MACE-MPA-0 (machine-learned potential) predicts that niobium(V) oxide [#55] has a mean atomic volume of 17.7 Å^3/atom. Measurements on Nb2O5 (C2/c) find a volume of 11.91 Å³/atom (diffraction). PBE gives TiSiC2(11-20) [#186] (4.8 Å film) an EA of 4.32 eV. r2SCAN gives Vac_As^{×} (site 1 of 2) in In4NPAs2 [#160] (32-atom cell, from the pure elements) an energy of formation of 2.03 eV. SevenNet-l3i5+D3(BJ) (machine-learned potential) gives MgCdZnO3 [P21/m] a mean atomic volume of 10.8 Å^3/atom. LDA gives a sheet of In2SeS [R3m] (1 layer) (remark: doubtful) an ionization potential (IP) of 6.50 eV. r²SCAN+D3(BJ) gives Bi3Sb3Se4Te5 [#1] a cell length a of 4.219 Å, a cell parameter along the b axis of 10.54 Å and a lattice parameter c of 11.17 Å. PBE gives Sn substituting for Pb in Li4Au2GaPb [R3m] (1 in 4) an average DOS within approximately ±0.4 eV of the Fermi level of 0.285 states/eV per atom. r2SCAN predicts that Zn_Pt in PtPdSi2 [#26] (25% Zn) has an average DOS within approximately ±0.4 eV of the Fermi level of 0.273 states/eV per atom. r2SCAN predicts that the (110) surface of LiLu2Pt [Fm-3m] (4.8 Å film) has a work function φ of 3.40 eV. PBEsol predicts that B-type yttria has a cell length a of 13.83 Å, a cell parameter along the b axis of 3.471 Å, a lattice parameter c of 8.558 Å, a volumetric mass density of 5.563 g cm⁻³, a mean nearest-neighbor separation of 2.221 Å and an interaxial angle β in the conventional cell of 100.2 deg. Experiment gives it a = 13.892, b = 3.494, c = 8.614 Å (synchrotron powder XRD, on the paper's own axes) and a density of 5.43 g/cm³ (monoclinic). LDA predicts that Vac_Lu^{×} in spinel Lu2CdS4 (28-atom cell, from the pure elements) has an energy of formation of 9.34 eV. PET-OMat-S (machine-learned potential) predicts that W3Pd3Si2Ge [#174] has a compression modulus of 206 GPa.